| crystal | symmetry | system | method | remark | result | measured |
|---|---|---|---|---|---|---|
| RaSrSTe | R3m | - | DFT-PBEsol | - | hole mass (harmonic mean over directions) 0.448 m_e; shear modulus (Hill average) 21.69 GPa; Young's modulus (Hill average) 54.79 GPa; elastic constant C11 63.26 GPa; elastic constant C12 22.26 GPa | - |
| RbKCl2F12 | R-3 | -2% biaxial strain in the (11-20) plane | DFT-PBEsol | - | hole mass (harmonic mean over directions) 4.238 m_e; energy relative to the unstrained cell 2.461 meV/atom; mean in-plane stress, positive in tension -0.796 GPa | - |
| MgHgZnTe₃ | Imm2 | +5.4% shear strain between [010] and [001] | DFT-PBEsol | - | mean electron mass 0.07 electron masses | - |
| rocksalt CdS | Fm3̄m | - | SCAN+rVV10 | - | volume 20.1 Å³ per atom | CdS (F-43m): volume 24.81 Å³/atom (diffraction) |
| Ba₆FeCoC₈ | P1̄ | - | DFT-r2SCAN | - | calculated band gap 0.00 eV | - |
| InAuAs2 | C2/m | -0.8% biaxial strain in the (001) plane | DFT-PBEsol | - | density of states within about 0.2 eV of the Fermi level 0.238 states/eV per atom; mean Fermi velocity 9.331 10⁵ m/s; energy relative to the unstrained cell 1.159 meV/atom; mean in-plane stress, positive in tension -0.956 GPa | - |
| Ca2MgNi4Al3 | P-4m2 | - | r²SCAN-L | - | calculated band gap 0.00 eV | - |
| TaNb₆Au | Amm2 | - | DFT-r2SCAN | - | volume 17.9 Å³ per atom | - |
| Ti₅CrN₆ | C2/m | - | DFT-PBEsol | not the ground state | net moment 0.16 μB per atom | - |
| BaFeCoP₂O₈ | R3 | - | DFT-PBEsol | - | largest spin moment on one atom 3.671 μB | - |
| AgCdGaTe₂Se | Cc | +1.5% biaxial strain in the (100) plane | PBEsol0 | - | calculated band gap 1.49 eV | - |
| CuGaTeS | Cc | +2% biaxial strain in the (001) plane | DFT-HSE06 | - | calculated smallest direct gap 1.619 eV; energy relative to the unstrained cell 4.149 meV/atom; mean in-plane stress, positive in tension 1.573 GPa | - |
| ordered LiAlSe₀.₅Te₁.₅ | C2 | - | DFT-PBEsol | - | volume 27.7 Å³ per atom | - |
| YLuK2F8 | P4/mmm | - | DFT-PBEsol | - | volume 14.7 Å³ per atom | - |
| Mn₂Zr₂CSn₂ | I4/mmm | - | DFT-PBEsol | doubtful | magnetocrystalline anisotropy (positive for an easy axis) 0.058 meV/atom | - |
| NiGe2 | Cmce | -2% biaxial strain in the (010) plane | MACE-MPA-0 (machine-learned potential) | - | volume 15.0 Å³ per atom | - |
| RhMnNi₂Se₈ | C2/m | - | DFT-PBEsol | not the ground state | density of states within about 0.4 eV of the Fermi level 0.455 states/eV per atom; spin polarisation near the Fermi level -3.02 %; largest spin moment on one atom 3.283 μB | - |
| OsBi6O12 | R-3 | - | DFT-PBEsol | - | volume 14.8 Å³ per atom | - |
| Ti2WB2 | P4/mbm | - | rev-vdW-DF2 | - | density of states within about 0.2 eV of the Fermi level 0.428 states/eV per atom | - |
| Al₂B₆N₅P₃ | P3m1 | +2% uniaxial strain along [1-100], other dimensions held | DFT-PBEsol | - | median energy of the optical transitions 6.932 eV; energy relative to the unstrained cell 4.134 meV/atom; uniaxial stress, positive in tension 6.750 GPa | - |
| Fe₆PtNi | P4/mmm | P4/mmm order with 33% unlike pairs | DFT-PBEsol | - | density 10.35 g/cm³; mean distance to the nearest neighbour 2.469 Å | - |
| HoCoC | P4₂/mmc | - | DFT-PBEsol | - | lattice constant a 3.573 Å; lattice constant c 6.777 Å; density 9.053 g/cm³; mean distance to the nearest neighbour 2.012 Å; shortest distance from Co to its first shell of neighbours 1.787 Å; longest distance from Co to its first shell of neighbours 1.787 Å | - |
| C₄H₉NO₄Se | Pc | +1.6% biaxial strain in the (001) plane, other dimensions held | DD-r²SCANH | - | calculated smallest direct gap 7.397 eV | - |
| MgMnCo₂ | R3̄m | - | DFT-HSE06 | - | density of states within about 0.4 eV of the Fermi level 0.351 states/eV per atom; spin polarisation near the Fermi level -21.03 %; largest spin moment on one atom 4.476 μB | - |
| Sc2CrNi9 | P4/mmm | - | PET-OMat-S (machine-learned potential) | - | shear modulus (Hill average) 78.73 GPa; Young's modulus (Hill average) 202.4 GPa; elastic constant C11 229.2 GPa; elastic constant C12 118.5 GPa; elastic constant C13 122.6 GPa; elastic constant C33 227.9 GPa | - |
| Fe₂Ga₂O₅ | P3̄m1 | no spin | PBEsol+SOC | - | density of states within about 0.4 eV of the Fermi level 1.063 states/eV per atom | - |
| GdScCu4 | Pmma | - | DFT-PBEsol | - | net moment 1.19 μB per atom | - |
| As₄SO₇ | P1̄ | on the lattice of P4SO7 | HSE06+D3 | - | mean distance to the nearest neighbour 1.747 Å; mean distance from the As site to its first shell of neighbours 1.764 Å | - |
| PbMgSe₂ | C2/m | - | DFT-PBEsol | - | volume 24.4 Å³ per atom | - |
| ZnSnAsP | I2₁2₁2₁ | - | PBEsol+U | - | mean electron mass 0.04 electron masses | - |
| C₁₀H₆N₄O₄ | Fmmm | - | rVV10 | - | energy of formation -0.37 eV per atom | - |
| Mn₂B | I4/mcm | -1.5% biaxial strain in the (001) plane | vdW-DF2 | - | volume 9.0 Å³ per atom | unstrained Mn2B (I4/mcm): volume 9.29 Å³/atom (diffraction) |